Simulation summary

TiWZr₂Te₈ (space group #2), Ta(Zr), 1 in every 6 substituted | r2SCAN+rVV10 | density of states within about 0.4 eV of the Fermi level 0.472 states/eV per atom
InAg₂Mg (space group #225) | DFT-PBEsol | density of states within about 0.4 eV of the Fermi level 0.238 states/eV per atom
YSc2Pd4In (space group R-3m), neutral Y-on-In antisite, 32-atom cell | MS-PBEl | density of states within about 0.4 eV of the Fermi level 0.576 states/eV per atom
hP12-WB₂ (space group #194), Ge(W), 1 in every 16 substituted | DFT-r2SCAN | density of states within about 0.4 eV of the Fermi level 0.291 states/eV per atom
NiSe (space group P-3m1) | DFT-r2SCAN | density of states within about 0.4 eV of the Fermi level 0.824 states/eV per atom
Co₄N (space group #221) | AM05 | density of states within about 0.4 eV of the Fermi level 1.259 states/eV per atom | spin polarisation near the Fermi level -72.23 % | largest spin moment on one atom 1.908 μB [experimental value: Co4N (Pm-3m): ordered moment 1.75 μB (film, for Co, 17 K, polarised neutron reflectivity at 0.5 T)]
BiCuSr (space group #129), Y(Sr), 1 in every 8 substituted | DFT-r2SCAN | density of states within about 0.4 eV of the Fermi level 0.186 states/eV per atom
Sn₂Mg₂Sr (space group #67) | DFT-PBEsol | density of states within about 0.4 eV of the Fermi level 0.217 states/eV per atom
ZrHfAsP (space group #160), Nᵢ[0], 28 atoms per supercell | MS0 | density of states within about 0.4 eV of the Fermi level 0.212 states/eV per atom
Al₇Ag₅ (space group #6), V(Ag)[0] (site 2 of 5), 24 atoms per supercell | DFT-HSE06 | density of states within about 0.4 eV of the Fermi level 0.287 states/eV per atom
Ni₄Si (space group #87), Zn(Ni), dopant: Zn, 25% | DFT-PBEsol | density of states within about 0.4 eV of the Fermi level 0.503 states/eV per atom
Co3Ni2Ag3 (space group Cmmm) | vdW-DF-C09 | density of states within about 0.4 eV of the Fermi level 1.308 states/eV per atom | spin polarisation near the Fermi level -75.65 % | largest spin moment on one atom 1.740 μB
AgPd₄La₂Si₃ (space group #115), Sb(Si) (4-fold site), 1 in every 12 substituted | DFT-HSE06 | density of states within about 0.4 eV of the Fermi level 0.419 states/eV per atom
TaHfK₂O₆ (space group #225), Sr(K), 1 in every 8 substituted | DFT (LDA) | density of states within about 0.4 eV of the Fermi level 0.410 states/eV per atom
IrCu7 (space group P4/mmm), neutral Cu vacancy (site 2 of 4), 32-atom cell | DFT-r2SCAN | density of states within about 0.4 eV of the Fermi level 0.561 states/eV per atom
SrMg8Zn4 (space group C2/m), neutral Zn vacancy, 26-atom cell | mBEEF | density of states within about 0.4 eV of the Fermi level 0.397 states/eV per atom
Ga₂Pt₂Ca (space group #129) | DFT-r2SCAN | density of states within about 0.4 eV of the Fermi level 0.406 states/eV per atom
AuBaO₂ (space group #12) | TM | density of states within about 0.4 eV of the Fermi level 1.106 states/eV per atom
AlCo₂Si₂ (space group #164), Nb(Al), 1 in every 6 substituted | WC | density of states within about 0.4 eV of the Fermi level 0.306 states/eV per atom
Sn₄Zn₃AgCa₂ (space group #21) | DFT-HSE06 | density of states within about 0.4 eV of the Fermi level 0.205 states/eV per atom
ZnPd₄Ba₂As₃ (space group #115), As(Pd)[0] (site 1 of 3), 30 atoms per supercell | DFT (LDA) | density of states within about 0.4 eV of the Fermi level 0.461 states/eV per atom
IrLa₂Ca₂ (space group #10), Rh(Ir), 1 in every 6 substituted | r2SCAN+SOC | density of states within about 0.4 eV of the Fermi level 0.895 states/eV per atom
BiSnAg (space group #166), V(Sn)[0], 24 atoms per supercell | HISS | density of states within about 0.4 eV of the Fermi level 0.237 states/eV per atom
Si₂CGe (space group #6) | DFT-r2SCAN | density of states within about 0.4 eV of the Fermi level 0.098 states/eV per atom